Computed values

SrKBr3 (R-3), selenium atom occupying a bromine lattice site, 16.7% Se doping; WC; cell spin magnetic moment 1 Bohr magnetons; maximum local spin moment 0.360 Bohr magnetons
Hf3CN2 (P4/mmm), neutral nitrogen vacancy (site 1 of 3), 48-atom host supercell; r2SCAN meta-GGA; mean outward displacement of first-shell atoms from the defect site 0.040 Å; displacement d_max of the most displaced host atom 0.081 Å
Ir2Y3Mg (P4/mmm); r2SCAN meta-GGA; density of electronic states g(E) within roughly 0.2 eV on either side of the Fermi level 0.542 states/eV per atom
Lu3La5Si8O28 (P1); DFT (PBEsol); ⟨ε∞⟩ 3.618; isotropically averaged refractive index n(λ → ∞) 1.902
Ti8N4O (P-4m2); DFT-LDA; density of electronic states g(E) within roughly 0.4 eV on either side of the Fermi level 0.613 states/eV per atom
Sc3IrO (Cmcm), neutral Ir-on-Sc antisite (15-fold site), 30-atom cell, from the pure elements; HSE06 hybrid DFT (remark: doubtful: it includes the strain energy of another functional's geometry); E_f 1.3 eV
La3Pt2In3 (P-62m), Ca substituting for La, 1 in 9; DFT (PBEsol); substitution energy 0.5 eV
ZnBe3O4 (I-42m); HSE06 hybrid DFT; average volume per atom 8 Å³ per atom
Ru2ZrBa3O9 (P6_3/mmc); DFT (PBEsol); density of electronic states g(E) within roughly 0.4 eV on either side of the Fermi level 0.472 states/eV per atom
Y8CTe4Se3 (R-3m), neutral antisite carbon on the selenium sublattice, 32-site supercell, all Δμ = 0 relative to the elemental phases; MACE-MPA-0 (machine-learned potential); E_f 2.7 eV
InAg2Zr(110) surface (Fm-3m), 9.5 Å thin film; rev-vdW-DF2 (remark: doubtful: it includes the strain energy of another functional's geometry); surface energy 1.3 J/m2
La2NiSn4 (Amm2), (010) surface, 11.3 Å film; WC; work function 3.3 eV
AlScGe(100) surface (P4/nmm), 15.4 Å thin film; r²SCAN+SOC; work function 3.9 eV
Li2AgInCl6 (R3); DD-RSH-CAM; computed largest spacing between adjacent energy levels near the Fermi level 5.537 eV; computed energy gap between occupied and unoccupied states 5.537 eV
AlBNP (R3m), neutral boron vacancy, 64-atom host supercell; DFT-LDA (remark: doubtful); cell spin magnetic moment 0.032 Bohr magnetons; maximum local spin moment 0.003 Bohr magnetons
Hf2TaS3Te3 (Cm), sheet, 2 layers; DFT-LDA (remark: doubtful); work function 4.9 eV
In3MgBa(100) surface (I-4m2), 7.2 Å thin film; PET-OMat-S (machine-learned potential); surface energy 0.6 J/m2
Sn2CuCo(10-10) surface (P-3m1), 10.3 Å thin film; PET-OMat-S (machine-learned potential); surface energy 0.9 J/m2
HfS3 (P21/m); TASK; computed largest spacing between adjacent energy levels near the Fermi level 1.922 eV; computed energy gap between occupied and unoccupied states 1.922 eV; vs measured: band gap 2.45 eV (monoclinic P2_1/m, single crystal, UV-VIS absorption)
RhPt5Pd4 (P4/mmm), (110) surface, 5.8 Å film; r2SCAN meta-GGA; avg. NN distance rNN 2.700 Å; film thickness (nucleus to nucleus) 4.027 Å; shortest interatomic distance d_min 2.639 Å
GaBiO4 (Cmmm), (010) surface, 10.1 Å film; PBEsol+D3; conduction band minimum below the vacuum level 7.5 eV
CoRh2ScB (P4/mmm), nickel atom occupying a rhodium lattice site, substituted fraction x = 1/12; DFT (PBEsol); substitution energy 0.4 eV
Mo2Ta6Hf(100) surface (C2/m), 9.8 Å thin film; rev-vdW-DF2; density of electronic states g(E) within roughly 0.2 eV on either side of the Fermi level 1.090 states/eV per atom
Al4Ga4As7Sb (Cm), indium atom occupying an aluminum lattice site (site 4 of 4), substituted fraction x = 1/8; r2SCAN meta-GGA; a-axis length 26.67 Å; cell length b 4.073 Å; unit-cell edge length c 7.053 Å; mean dopant–neighbour distance over the 4 closest atoms 2.602 Å; relative change in mean atomic volume 1.359 %